Crystal & Space group & System & experiment & Method & Mean atomic volume [Å3/atom] \\
\hline
EuLiTeF & No. 129 & - & - & hybrid DFT (HSE06) & 22.0 \\
Al$_{3}$Ga$_{4}$N$_{4}$As$_{3}$ & No. 44 & - & - & DFT-PBEsol & 15.4 \\
Ti$_{3}$CoPt$_{2}$Si$_{3}$ & No. 156 & - & - & DFT-PBEsol & 16.0 \\
MoRh$_{6}$Ga & No. 123 & +1.2% [100] uniaxial strain & - & DFT (r2SCAN) & 14.0 \\
Al$_{8}$C$_{2}$S$_{7}$O & No. 8 & (010) biaxial strain, ε = -1.5% & - & DFT (r2SCAN) & 18.2 \\
Cs$_{2}$NbBr$_{2}$I$_{4}$ & No. 139 & - & - & vdW-DF3-opt2 & 38.6 \\
HgCl$_{2}$ & No. 62 & (100) biaxial strain, ε = +1.5% & unstrained HgCl2 (Pnma): volume 27.37 Å³/atom (diffraction) & HSE06+D3 & 30.0 \\
Ca$_{2}$CeIr & No. 63 & - & - & SevenNet-0 (machine-learned potential) & 30.6 \\
Pb$_{2}$Bi$_{2}$S$_{5}$ & No. 156 & ordering with P3m1 symmetry, 36% of pairs unlike & - & rev-vdW-DF2 & 26.4 \\
α-MnMoO4-type CrVO$_{4}$ & No. 12 & 1.5 GPa & CrVO4 (C2/m) at ambient pressure: volume 11.66 Å³/atom (293 K, diffraction) & DFT (r2SCAN) & 11.6 \\
Hf$_{5}$NbC$_{3}$ & No. 157 & - & - & DFT (r2SCAN) & 16.0 \\
Ge$_{2}$H$_{6}$O$_{2}$S & No. 63 & - & - & r2SCAN+D3(BJ)-ATM & 14.1 \\